Q: What does r2SCAN meta-GGA give for monoclinic cesium diuranate (C2/m) (+2.25% equibiaxial strain in (001))?
A: The average volume per atom is 20.3 Å3/atom.

Q: What does HSE06+D3(BJ) give for monoclinic InSbSe$_{4}$ (P2/m)?
A: The electronic density of states near the Fermi level (within about 0.4 eV) is 0.423 states/eV per atom.

Q: What does PET-OMAD-S (machine-learned potential) give for cubic Nb$_{6}$AlSb (Pm$\bar{3}$)?
A: The average volume per atom is 17.6 Å3/atom.

Task: estimate the r2SCAN meta-GGA result for tetragonal La$_{4}$Sc$_{2}$O (I4/mmm).
Answer: ΔH$_{f}$ -0.62 eV/atom

Q: What does r2SCAN+D3(BJ) give for triclinic C$_{16}$H$_{4}$F$_{10}$N$_{4}$ (P$\bar{1}$) (at a pressure of 4 GPa)?
A: The average volume per atom is 9.1 Å3/atom.
As measured, C16H4F10N4 (P-1) at ambient pressure has a volume of 10.82 Å³/atom (100 K, diffraction).

Q: What does PET-MAD-S 1.6 (machine-learned potential) give for rhombohedral GaB$_{4}$N$_{3}$P$_{2}$ (R3m)?
A: The ΔH$_{f}$ is -0.42 eV/atom.

Task: estimate the HSE06 hybrid DFT result for cubic strontium molybdate(IV) (Pm$\bar{3}$m).
Answer: electronic density of states near the Fermi level (within about 0.2 eV) 0.287 states/eV per atom, shear modulus (VRH average) 94.30 GPa, isotropic Young's modulus in the Voigt–Reuss–Hill (VRH) scheme 245.9 GPa, C11 398.4 GPa, C12 114.4 GPa and C44 71.29 GPa
Experimentally, it has a shear modulus of 70 GPa (cubic perovskite).

Task: estimate the HSE06 hybrid DFT result for SrCaCu4O4 (I-4m2).
Answer: lattice parameter a 5.415 Å, c lattice constant 9.652 Å, density 5.233 g/cm3, mean nearest-neighbour (NN) spacing 1.949 Å, distance from calcium to the closest atom in its first coordination shell 2.292 Å and longest Ca bond length in the first coordination shell 2.292 Å

Task: estimate the r2SCAN+rVV10 result for orthorhombic NiOBr (Pmmn).
Answer: density 5.353 g/cm3, mean nearest-neighbour (NN) spacing 2.072 Å, lattice parameter a 3.184 Å, lattice constant b 3.733 Å, c lattice constant 8.069 Å and ⟨d$_{NN}$⟩ (Ni site, 4-fold coordination) 1.959 Å

Q: What does TM give for A-type Y2O3 (P-3m1) (-2.4% uniaxial strain along [1-100])?
A: The average electron effective mass is 0.80 m₀.

Q: What does HSE06 hybrid DFT give for rhombohedral TiNb$_{2}$Ru$_{4}$Al (R$\bar{3}$m) (+2% equibiaxial strain in (0001))?
A: The theoretical band gap is 0.00 eV.

Q: What does r2SCAN+D4 give for C3H12GaN (R3m) (at 8 GPa) (remark: doubtful)?
A: The hole effective mass (harmonic mean over directions) is 0.996 m₀.

Task: estimate the DFT-LDA result for rhombohedral ordered Sn$_{3.5}$Si$_{0.5}$C$_{3}$ (R3m) (remark: doubtful: it includes the strain energy of another functional's geometry).
Answer: ΔH$_{f}$ 0.98 eV/atom

Task: estimate the DFT (PBEsol) result for orthorhombic HfSeTe (I2$_{1}$2$_{1}$2$_{1}$).
Answer: average volume per atom 34.2 Å3/atom

Task: estimate the r2SCAN+D3(BJ) result for 2H-niobium disulphide (+0.75% equibiaxial strain in (0001)).
Answer: lattice parameter a 3.356 Å, c lattice constant 11.89 Å, density 4.497 g/cm3, mean nearest-neighbour (NN) spacing 2.476 Å, distance from sulfur to the closest atom in its first coordination shell 2.476 Å and longest S bond length in the first coordination shell 2.476 Å
In experiments on unstrained NbS2 (2H, P63/mmc), a = 3.31, c = 11.89 Å (diffraction). In experiments on unstrained NbS2 (hexagonal, P63/mmc), the density is 4.41 g/cm³.

Q: What does r2SCAN meta-GGA give for A15 Ti3Ir (Pm-3n) (+2% uniaxial strain along [001])?
A: The density is 8.923 g/cm3, the mean nearest-neighbour (NN) spacing is 2.564 Å, the distance from titanium to the closest atom in its first coordination shell is 2.469 Å, the longest Ti bond length in the first coordination shell is 3.094 Å and the mean transverse strain ε$_{trans}$ is -0.871 %.